Computed values

We ran HSE06@PBE on alumina (Al2O3) (Pnnm) (at 8 GPa) and found that its computed electronic band gap is 5.48 eV. Experimentally, Al2O3 (R-3c) at ambient pressure has a band gap of 8.8 eV.
We ran DFT-PBEsol on ZrMoSi2 (Pmm2) (constrained to the TiMoSi2 lattice) and found that its computed electronic band gap is 0.00 eV.
When InGa5As2Sb4 (P3m1) is calculated with DFT-PBEsol, the computed electronic band gap is 0.00 eV.
When PbSnSeTe (P4/mmm) ([110] axis strained uniaxially by -2%) is calculated with DFT-PBEsol, the computed electronic band gap is 0.00 eV.
When ScAl3N4 (Pm-3m) (at 8 GPa) is calculated with DFT-PBE, the computed electronic band gap is 2.05 eV.
We ran LAK on TiWRuCu (P4mm) (constrained to the TiWAgCu lattice) and found that its computed electronic band gap is 0.00 eV.
When Cd4Hg2SSe5 (P3m1) ([0001] axis strained uniaxially by -0.5%) is calculated with DFT (LDA), the computed electronic band gap is 0.00 eV.
When AgH4GaO4 (P2/m) is calculated with DFT-PBE, the computed electronic band gap is 0.96 eV.
When Pb3HfSn2O9 (P4/mmm) (at 5 GPa) is calculated with HSE06@PBE, the computed electronic band gap is 3.48 eV.
We ran HSE06@PBE on alpha-SnCN2H5I3 (Amm2) and found that its computed electronic band gap is 1.27 eV.
When CsAsF6 (R-3) is calculated with DFT-r2SCAN, the computed electronic band gap is 6.78 eV.
We ran DFT-r2SCAN on half-Heusler TaFeSb (F-43m) and found that its computed electronic band gap is 1.08 eV. Measurements on it find a band gap of 0.53 eV (room-temperature FTIR reflectance).